DFT results

Within HSE06@PBE, Sr2MgGe2O7 melilite (+1% [001] uniaxial strain) is found to have a calculated Eg^dir of 5.535 eV.
BaSr2Co3O6 (P6322) was studied in PBE+U, where its enthalpy of formation equals -1.98 eV per atom.
Within optB88-vdW, δ-WN (P-6m2) (-1.2% biaxial strain in the (0001) plane) is found to have a mean atomic volume of 10.2 Å³/atom. As measured, unstrained WN (P-6m2) has a volume of 10.23 Å³/atom (diffraction).
Within mBJ, SnSiO4 (P21/c) (at 4 GPa) is found to have a calculated electronic band gap of 3.74 eV.
Within DFT-LDA, Sn3GeSi2N8 (#6) (biaxially strained by +2% in the (100) plane, cell otherwise fixed) is found to have a CBM effective mass of 0.23 mₑ.
Ag3Bi2SbO6 (P-3m1) was studied in DFT (PBE), where its electronic density of states near the Fermi level (within about 0.4 eV) equals 0.121 states/eV per atom.
Within DFT (PBEsol), rutile titanium(IV) oxide (#136) is found to have an a of 4.594 Å, a c-axis length of 2.943 Å, a mass density of 4.270 g/cm³, an average distance from each atom to its closest neighbor of 1.944 Å, a minimum first-shell coordination distance d_min of Ti of 1.944 Å and a first-shell Ti bond distance (max.) of 1.977 Å. Experiment gives it a = 4.594, c = 2.959 Å (rutile) and a density of 4.24 g/cm³ (rutile, specific gravity).
In2Ga4PAs5 (#6) (+1.6% (001) biaxial strain) was studied in DFT (PBE), where its first-shell As bond distance (max.) equals 2.697 Å and its perpendicular strain ε⊥ along the (001) normal equals -0.832 %.
Within r2SCAN meta-GGA, In2AsSb (#115) is found to have a lowest zone-center optical phonon frequency (negative if imaginary) of 46.11 cm-1.
Ba2ZrVO6 (#139) was studied in PBE+U, where its enthalpy of formation equals -3.31 eV per atom.
In2GaPAs2 (#8) (-2% (001) biaxial strain) was studied in DFT (PBEsol) (remark: without LO-TO splitting), where its highest-frequency Γ mode without LO–TO splitting equals 355 cm-1.
Mo7RuN8 (#164) was studied in DFT (PBEsol), where its mean atomic volume equals 9.8 Å³/atom.
Within PET-OMat-S (machine-learned potential), TaVO5 (#11) is found to have a mean atomic volume of 13.3 Å³/atom. Experiment gives TaVO5 (Pnma) a volume of 16.19 Å³/atom (diffraction).
PtPdIn2 (#12) was studied in DFT (PBE), where its mean atomic volume equals 18.8 Å³/atom.
Na9Pb4 (#63) was studied in DFT (PBEsol), where its calculated electronic band gap equals 0.00 eV.
Within r2SCAN meta-GGA, magnesium wolframate (#141) is found to have a mean atomic volume of 12.7 Å³/atom. As measured, MgWO4 (P2/c) has a volume of 11.00 Å³/atom (diffraction).